First-principles data

compound	symmetry	functional	remark	result	experiment
vanadium fluorophosphate	C2/c	Boltzmann equation in the hybrid HSE06	without scattering by spins	lattice thermal conductivity anisotropy ratio κ_max/κ_min at room temperature (BTE, HSE06) 2.41; lattice thermal conductivity along the least conductive direction at room temperature (BTE, HSE06) 5.25 W/mK; directionally averaged HSE06 κ_L at room temperature 9.15 W/mK	-
Ba₄S₁₀Zr₃	I4/mmm	HSE	-	calculated electronic band gap 1.2 eV	-
LaHg2	P6/mmm	r2SCAN+D4	-	atomic volume 26 A^3/atom	volume 25.83 Å³/atom (diffraction)
Mg₂Te₃Zn	Cc	first-order quasi-harmonic phonons in HSE06 (with r2SCAN's k-mesh correction)	-	mean atomic volume at room temperature from the HSE06 hybrid functional with lattice vibrations included 32.37 A^3/atom; absolute ratio of negative- to positive-Grüneisen mode contributions to thermal expansion at room temperature (HSE06) 34 %	-